Calculated properties

Ca4FeNi2C5 (space group C2/m), +1.5% biaxial strain in the (001) plane by HSE06 (remark: not the ground state) -> total magnetic moment per atom 0.23 Bohr magnetons per atom
Ni5Ag3In4 (space group P3m1), +1.5% uniaxial strain along [11-20] by r²SCAN -> electronic density of states near the Fermi level (within about 0.4 eV) 0.580 states/eV per atom, σ (uniaxial, tension positive) 0.335 GPa
CrO (space group P4₂/mmc, No. 131), -2.4% (001) biaxial strain, out-of-plane dimension fixed by TASK -> hole conductivity effective mass (directional harmonic mean) 2.724 m_e, maximum local spin moment 3.509 μB
fluorite-type Al₂Pt by LDA -> volume per atom 16.8 Å^3/atom; vs experiment: volume = 17.20 Å³/atom (diffraction)
Hg₂Pb₂SSe₃ (space group R3m, No. 160) by r²SCAN -> formation energy per atom -0.33 eV per atom
CdS (space group P3m1, No. 156) by HSE06 -> calculated electronic band gap 2.14 eV; vs experiment: CdS (P63mc): band gap = 2.4 eV (bulk)
SnCuAgTe₃ (space group P2₁/m, No. 11), uniaxial strain ∥ [100]: +1.6% by PBEsol -> electronic density of states near the Fermi level (within about 0.4 eV) 0.442 states/eV per atom, strain-induced change in total energy 0.916 meV per atom, σ (uniaxial, tension positive) 0.803 GPa
Cu2CdSnS4 (space group C2) by MACE-MPA-0 (machine-learned potential) -> relative energy vs. I4̄2m ordering 8.761 meV per atom